Simulation summary

When Mn₃V₂O₈ [Cmce] is calculated with r2SCAN+U, the volume is 11.9 Å³/atom. As measured, it has a volume of 11.96 Å³/atom (153 K, diffraction). We ran DFT (r2SCAN) on Mo₇Si₃ [P4₂/mmc] and found that its net moment is 0.00 μB/atom. We ran DFT (r2SCAN) on CuSi₃ [Imma] and found that its net moment is 0.00 μB/atom. When CuSiO₃ [Pmma] is calculated with r2SCAN+U, the density is 4.01 g/cm³. When YCu₄In [P6₃mc] is calculated with DFT (r2SCAN), the volume is 15.4 Å³/atom. We ran DFT (r2SCAN) on Sc2SnGe [C2/m] and found that its volume is 22.2 Å³/atom. We ran DFT (r2SCAN) on BaFeTe₃ [P4₂/m] and found that its density is 5.58 g/cm³, its energy above competing phases is 102 meV/atom, its cohesive energy is 3.51 eV/atom and its states at Fermi level is 0.18 per eV per atom. When LaAl₃ [P6̄2m] is calculated with DFT (r2SCAN), the volume is 23.0 Å³/atom.